DFT results

Calculations on Hf2Ni3Be14 (R3m) with r2SCAN yield a mean atomic volume of 10 Å^3/atom. Calculations on orthorhombic Li4Sb4Sr3 (Immm) with PBE yield a mean atomic volume of 26 Å^3/atom. In experiments on Li4Sb4Sr3 (Immm), the volume is 26.35 Å³/atom (diffraction). Calculations on cubic Al4Cu3O12Sc (Im-3) with r2SCAN yield a mean atomic volume of 9 Å^3/atom. Calculations on Cr3Si (Pm-3n) with r2SCAN yield a mean atomic volume of 11 Å^3/atom. As measured, it has a volume of 11.81 Å³/atom (diffraction). Calculations on Ba2CoNbO6 (Fm-3m) (no spin) with r²SCAN+U yield a mean atomic volume of 13 Å^3/atom. Calculations on orthorhombic Cs2PdSe4 (Ibam) with r²SCAN+rVV10 yield a mean atomic volume of 34 Å^3/atom. With r2SCAN, we obtain for hexagonal Ag2Al3Gd3Pd (P-62m) a mean atomic volume of 21 Å^3/atom. Calculations on rhombohedral GdI6La (R3) with r²SCAN+rVV10 yield a mean atomic volume of 45 Å^3/atom. Calculations on orthorhombic Cs2F5Tl (Cmcm) with r2SCAN yield a mean atomic volume of 24 Å^3/atom. Calculations on rhombohedral CaF6Pb (R-3) with r2SCAN yield a mean atomic volume of 17 Å^3/atom. Calculations on hexagonal AgNdPb (P63mc) with PBE yield a mean atomic volume of 27 Å^3/atom. Calculations on cubic ordered CsCd0.5Zn0.5Cl3 (Fm-3m) with r²SCAN+rVV10 yield a mean atomic volume of 26 Å^3/atom. With PBE, we obtain for K2MgSnSe4 (I-42m) a mean atomic volume of 29 Å^3/atom. With r2SCAN, we obtain for CaBiO2Cl (I4mm) a mean atomic volume of 19 Å^3/atom. With r2SCAN, we obtain for Li2TaNbO4 (P-6m2) a mean atomic volume of 10 Å^3/atom. Calculations on orthorhombic Ba3Cl2In2S5 (Amm2) with r²SCAN+rVV10 yield a mean atomic volume of 28 Å^3/atom. Calculations on monoclinic HO6V3 (Cm) with r2SCAN yield a mean atomic volume of 9 Å^3/atom. Calculations on K3W4O12 (P4/mmm) with PBEsol yield a mean atomic volume of 12 Å^3/atom. With r2SCAN, we obtain for tetragonal ReSi8W3 (P4/mmm) a mean atomic volume of 13 Å^3/atom. Calculations on Li2BaTe2 (P-3m1) with PBE yield a mean atomic volume of 32 Å^3/atom. With r2SCAN, we obtain for rhombohedral Al3Cl3I12La2 (R3) a mean atomic volume of 64 Å^3/atom. With r2SCAN, we obtain for CsAu3S2 (P-3m1) a mean atomic volume of 30 Å^3/atom. Experimentally, it has a volume of 28.11 Å³/atom (diffraction). Calculations on monoclinic AsTe5W3 (C2/m) with r²SCAN+rVV10 yield a mean atomic volume of 25 Å^3/atom. With r2SCAN, we obtain for orthorhombic CoCrFeO4 (Imma) a mean atomic volume of 10 Å^3/atom.